DFT results

[r2SCANh] α-manganese monosulfide: formation enthalpy = -1.22 eV/atom; vs measured: formation enthalpy -207.1 kJ/mol (298 K, HF solution calorimetry)
[G0W0 and the Bethe-Salpeter equation, for the lowest exciton, which may be dark or indirect] rock-salt barium sulphide, on the r2SCAN+rVV10 structure (remark: estimated for the indirect exciton, with the direct one at 3.72 eV): computed optical gap E_opt = 3.58 eV; vs measured: band gap 3.8 eV (rock salt, indirect)
[LAK] V4O7 (P-1): net magnetic moment μ = 0.55 μB per atom
[r2SCAN] C14 Mn₂Nb: m_spin(Mn) = 3.00 μ_B
[B3LYP] beta-Ti3Au (Pm-3n): net magnetic moment μ = 0.01 μB per atom
[HSE06+D3] rock-salt silver(I) bromide: a-axis lattice constant = 5.705 Å; vs measured: a = 5.78 Å (cubic)
[rVV10] post-perovskite PtCaO₃: single-crystal elastic constant C33 = 296 GPa, single-crystal elastic constant C44 = 64.9 GPa, single-crystal elastic constant C66 = 79.2 GPa
[r2SCAN+D4] monoclinic InKS₂ (C2/c): a-axis lattice constant = 11.028 Å, b-axis lattice constant = 11.026 Å, unit cell dimension c = 15.017 Å, lattice angle β = 101.40 deg
[revPBE+D3] 2H-tungsten(IV) selenide: V/N = 19.1 Å3/atom; vs measured: volume 20.26 Å³/atom (diffraction)
[r2SCAN] FeB-type lanthanum monosilicide: V/N = 25.9 Å3/atom; vs measured: volume 25.16 Å³/atom (diffraction)
[r2SCANh] tetragonal Tl₂TeBr₆ (P4/mnc): V/N = 33.9 Å3/atom; vs measured: volume 33.10 Å³/atom (diffraction)
[r2SCANh] tetragonal zinc indium telluride (I4̄): computed minimum direct band gap = 1.85 eV; vs measured: smallest direct gap 1.87 eV (reflectivity)
[HSEsol] ulexite (NaCaB₅O₆(OH)₆·5H₂O): V/N = 8.2 Å3/atom; vs measured: volume 8.61 Å³/atom (diffraction)
[r2SCAN] L12 FeNi3 (Pm-3m): net magnetic moment μ = 1.33 μB per atom; vs measured: saturation moment per atom 1.2 μB (Cu3Au type, ordered, approximate)
[HSE06+D3] trigonal Nb₄Sr₅O₁₅ (P3̄c1): a-axis lattice constant = 5.609 Å, unit cell dimension c = 22.671 Å; vs measured: a = 5.655 Å (powder X-ray diffraction)
[PET-OMat, harmonic, on a structure that the potential relaxed and DFT didn't] scheelite-type lead(II) molybdate (remark: without LO-TO splitting): top zone-centre optical mode = 805 cm^-1; vs measured: highest zone-centre phonon 876 cm⁻¹ (tetragonal wulfenite, powder, Raman spectroscopy)
[HSE06] monoclinic Ti₅Sr₂Ba₃O₁₅ (C2/m): a-axis lattice constant = 16.726 Å, b-axis lattice constant = 5.580 Å, unit cell dimension c = 6.834 Å, lattice angle β = 105.80 deg
[B3LYP] tetragonal Ga₄Pb₄GeS₁₂ (P4̄2₁c): computed band gap Eg = 3.68 eV; vs measured: band gap 2.35 eV (optical spectrum)
[revPBE+D3] calcite-type ferric borate (remark: D3 may have made this false): computed band gap Eg = 0.90 eV
[revTPSS] B33 PtHf: a-axis lattice constant = 3.323 Å, b-axis lattice constant = 10.246 Å, unit cell dimension c = 4.292 Å
[PBEsol] spinel cobalt(II) chromite (Fd3̄m): computed band gap Eg = 0.24 eV; vs measured: band gap 2.5 eV (single crystal, 10 K, optical conductivity onset from reflectivity)
[optB86b-vdW] rhombohedral BiFeO3 (R3c) (remark: in its own antiferromagnetic order): net magnetic moment μ = 0.00 μB per atom; vs measured: BiFeO3 (perovskite): saturation moment per atom 0.01 μB (in a saturating field, 5 K, weak ferromagnetism of canted antiferromagnet, epitaxial film, SQUID magnetometry)
[r2SCAN+D3] cubic potassium iodide (Fm3̄m): P-wave velocity = 2.69 km/s, shear wave velocity = 1.49 km/s, T_Debye = 133 K; vs measured: longitudinal speed of sound 2.496 km/s (NaCl structure, polycrystal, derived from elastic constants and density, VRH average), transverse speed of sound 1.387 km/s (rock salt, single crystal, 298 K, Hill average of single-crystal constants, ultrasonic pulse), Debye temperature 129 K (from elastic constants, ultrasonic elastic constants at low temperature)
[revTPSS] tetragonal MnNa₂Ge₂Se₆ (I4/mcm): V/N = 26.2 Å3/atom; vs measured: volume 26.19 Å³/atom (153 K, diffraction)